[r2SCAN] trigonal LaYO3 (lanthanum yttrium oxide) [No. 164], N_{O} (next to 4 Y), N doping level: 5.56%: net spin moment of the cell = 1 μB, largest spin moment on one atom = 0.496 μB
[PET-OMat-S (machine-learned potential)] rhombohedral HfTiBN [No. 160]: shear modulus (Hill average) = 116.6 GPa, Young's modulus (Hill average) = 295.0 GPa, elastic constant C11 = 337.9 GPa, elastic constant C12 = 150.4 GPa, elastic constant C13 = 134.0 GPa, elastic constant C33 = 372.3 GPa
[HSE06@PBE] ZnGa2S4 [I-42m], (101) surface, 4.7 Å film: ionization potential = 7.10 eV
[PBE] orthorhombic Al2Ga2P3As [No. 38]: hole mass (harmonic mean over directions) = 0.226 m_e
[PBEsol] Y2Mn2O7 [Fd-3m], neutral Mn vacancy, 44-atom cell: net spin moment of the cell = 17 μB, largest spin moment on one atom = 2.271 μB
[PBE0@PBE] trigonal In4TeSeS2 [No. 156]: calculated widest gap near the Fermi level = 1.441 eV, calculated gap between filled and empty levels = 1.441 eV
[PBE+D3(BJ)] monoclinic CdPTe3 [No. 12]: lattice constant a = 6.982 Å, lattice constant b = 12.10 Å, lattice constant c = 7.435 Å, density = 5.838 g/cm³, mean distance to the nearest neighbour = 2.529 Å, β of the conventional cell = 107.6 °
[SevenNet-l3i5 (machine-learned potential)] orthorhombic NbV [No. 65] (remark: doubtful: it relaxed to a cell whose proportions differ from the given one's by over 8%): volume = 16.1 Å³/atom
[HSE06+D3(BJ)] In3GaSe4 [Pm]: calculated band gap = 1.06 eV
[PBE0@PBE] GeSi3O8 [C2]: calculated widest gap near the Fermi level = 7.513 eV, calculated gap between filled and empty levels = 7.513 eV
[PBE] cubic Laves phase LaIr2: lattice constant a = 7.736 Å [lab value: a = 7.694 Å (single crystal, single-crystal X-ray diffraction)]
[r2SCAN] orthorhombic Ta2O5 (tantalum pentoxide) [No. 65]: calculated widest gap near the Fermi level = 2.685 eV, calculated gap between filled and empty levels = 2.685 eV [lab value: Ta2O5 (phase not stated): band gap 4.2 eV (300 K)]
[PBE] trigonal LiCrPBr [No. 156]: magnetic moment = 0.75 μB/atom
[optB86b-vdW] epsilon-HfH2 [I4/mmm], neutral H interstitial, 48-atom cell: density of states within about 0.4 eV of the Fermi level = 0.212 states/eV per atom
[PBE] trigonal ordered CdSe0.5Te0.5 [No. 156]: lattice constant a = 4.518 Å, lattice constant c = 7.394 Å, density = 5.481 g/cm³, mean distance to the nearest neighbour = 2.725 Å, shortest distance between two atoms = 2.679 Å
[r2SCAN] Cd4IBr5Cl2, sheet (remark: doubtful): ionization potential = 7.17 eV